| compound | symmetry | case | theory | remark | total magnetic moment per atom [μB/atom] | experiment |
|---|---|---|---|---|---|---|
| Mo1 Ni2 Sn1 | Fm-3m | +1.5% biaxial strain in the (001) plane, other dimensions held | DFT (PBEsol) | - | 0.29 | - |
| Fe1 Ni2 Pt1 | Pmma | - | DFT (PBE) | - | 1.18 | - |
| Mn1 Te3 Zn2 | Imm2 | - | DFT (PBE) | not the ground state | 0.83 | - |
| Ti2MnFe | P4/mmm | - | r2SCAN meta-GGA | doubtful | 0.21 | - |
| Eu1 Fe4 Si2 | P4$_{2}$/mnm | - | PBE+U | - | 0.30 | - |
| Ga1 S2 Se2 V1 | Pm | - | PBE+D3(BJ) | - | 0.05 | - |
| CsRb2EuBi4 | Cmcm | - | PBE+U | - | 0.92 | - |
| Co1 Fe1 Ge1 O4 | Pnma | - | r2SCAN meta-GGA | - | 0.00 | - |
| B1 Fe1 N1 P1 | P-6m2 | - | SCAN | not the ground state | 0.93 | - |
| Fe3Co2Pt | P2/m | +1.5% biaxial strain in the (001) plane | revTPSS | - | 2.04 | - |
| L10 NiFe | P4/mmm | +1.5% uniaxial strain along [001] | WC | - | 1.62 | unstrained NiFe (alloy, Fm-3m): saturation moment per atom = 1.64 μB (magnetic induction) |
| O8 Ta3 V1 | P2/m | +2% biaxial strain in the (001) plane | DFT-LDA | - | 0.21 | - |